First-principles data

r2SCAN meta-GGA run on ordered Mg0.8Cd0.2Ag (P4/mmm), Mg-site In (site 1 of 2), 12.5% In-doped finished: lattice constant a = 3.326 Å, lattice constant c = 16.51 Å, mean distance from the doped site to its 8 nearest neighbours = 2.898 Å, change in volume per atom = 0.991 %
GGA-PBE run on SnSiC2 (I-42d) finished: lattice constant a = 4.744 Å, lattice constant c = 9.314 Å, density = 5.412 g/cm³, mean distance to the nearest neighbour = 1.980 Å, shortest distance between two atoms = 1.909 Å
r2SCAN meta-GGA run on LuGaO3 (P63cm) finished: lattice constant a = 5.933 Å, lattice constant c = 11.62 Å
rev-vdW-DF2 run on FeMnP2S6 (C2) finished: lattice constant a = 5.905 Å, lattice constant b = 10.22 Å, lattice constant c = 6.600 Å, density = 3.193 g/cm³, mean distance to the nearest neighbour = 2.140 Å, β of the conventional cell = 107.5 °
PBE+D3(BJ) run on ordered Hf0.5Zr0.5S2 (P-3m1), S-site I (site 3 of 4), on 1 of 24 sublattice sites finished: lattice constant a = 3.619 Å, lattice constant c = 23.38 Å, mean distance from the doped site to its 3 nearest neighbours = 2.971 Å, change in volume per atom = 2.083 %
r2SCAN meta-GGA run on Sc5YN6 (C2/m) finished: lattice constant a = 10.74 Å, lattice constant b = 3.237 Å, lattice constant c = 9.168 Å
DFT-LDA run on MoHfCN (P3m1), Mo-site Sn, 25% Sn-doped finished: lattice constant a = 3.022 Å, lattice constant c = 5.684 Å, mean distance from the doped site to its 6 nearest neighbours = 2.333 Å, change in volume per atom = 4.439 %
GGA-PBEsol run on RhCuAl6 (P4/mmm), Fe substituting for Al (next to 9 Al and 4 Rh), 1 in 24 finished: lattice constant a = 2.785 Å, lattice constant c = 15.23 Å, mean distance from the doped site to its 13 nearest neighbours = 2.788 Å, change in volume per atom = -1.306 %
PBE+D3(BJ) run on NbSSe (P-3m1), Se-site P, on 1 of 8 sublattice sites finished: lattice constant a = 3.363 Å, lattice constant c = 12.08 Å, mean distance from the doped site to its 3 nearest neighbours = 2.471 Å, change in volume per atom = -0.862 %
GGA-PBEsol run on ordered Mg0.2Cd0.6Zn0.2Te (Cm) finished: lattice constant a = 7.830 Å, lattice constant b = 4.521 Å, lattice constant c = 18.69 Å
GGA-PBEsol run on MoP (P3m1) finished: lattice constant a = 3.210 Å, lattice constant c = 3.175 Å
GGA-PBEsol run on Cu3In2AlO6 (C2/m) finished: lattice constant a = 11.55 Å, lattice constant b = 3.137 Å, lattice constant c = 9.386 Å
GGA-PBEsol run on SrAg4SbBi (R3m), Ag-site Mg (next to 9 Ag, 1 Bi, 3 Sb and 1 Sr), on 1 of 16 sublattice sites finished: lattice constant a = 4.711 Å, lattice constant c = 25.29 Å, mean distance from the doped site to its 14 nearest neighbours = 3.137 Å, change in volume per atom = 0.536 %
r2SCAN meta-GGA run on Zr4Co7Si6 (Im-3m) finished: lattice constant a = 7.693 Å
GGA-PBEsol run on sulvanite Cu3NbS4 (P-43m) finished: lattice constant a = 5.422 Å [expt.: a = 5.501 Å (powder XRD)]
r2SCAN meta-GGA run on ordered Sn0.5Ge0.25Si0.25O2 (Cmmm) finished: lattice constant a = 6.346 Å, lattice constant b = 6.481 Å, lattice constant c = 6.004 Å
r2SCAN meta-GGA run on Zr2CS MAX phase (P63/mmc) finished: lattice constant a = 3.428 Å, lattice constant c = 12.19 Å [expt.: a = 3.4, c = 12.13 Å (MAX phase)]
GGA-PBEsol run on ordered Sn0.5Ge0.5 (Cm), Ge-site Sb (site 1 of 5), on 1 of 15 sublattice sites finished: lattice constant a = 7.574 Å, lattice constant b = 4.364 Å, lattice constant c = 17.97 Å, mean distance from the doped site to its 4 nearest neighbours = 2.743 Å, change in volume per atom = 2.062 %
GGA-PBE run on AuCu2AsS4 (P-42m), Zn substituting for Au, 1 in 4 finished: lattice constant a = 5.466 Å, lattice constant c = 5.377 Å, mean distance from the doped site to its 4 nearest neighbours = 2.342 Å, change in volume per atom = -0.504 %
GGA-PBEsol run on MoN (P63/mmc), N-site P, on 1 of 16 sublattice sites finished: lattice constant a = 2.862 Å, lattice constant c = 11.41 Å, mean distance from the doped site to its 6 nearest neighbours = 2.297 Å, change in volume per atom = 2.994 %
PBE+D3(BJ) run on GaS (R-3m), biaxially strained by +2.4% in the (0001) plane finished: lattice constant a = 3.703 Å, lattice constant c = 22.67 Å [expt.: unstrained GaS (3-layer polytype, R-3m): a = 3.605, c = 23.45 Å (powder X-ray diffraction)]
GGA-PBE run on B3 MgO finished: lattice constant a = 4.607 Å
GGA-PBE run on FeSe, sheet (remark: doubtful) finished: lattice constant a = 3.678 Å, height between the outermost atoms = 2.774 Å
GGA-PBEsol run on Pt2Mo-type Ni2V (Immm), biaxially strained by -0.5% in the (100) plane finished: lattice constant a = 2.507 Å, lattice constant b = 3.503 Å, lattice constant c = 7.466 Å [expt.: Ni2V (Immm): a = 2.559, b = 3.549, c = 7.641 Å (diffraction, on the paper's own axes)]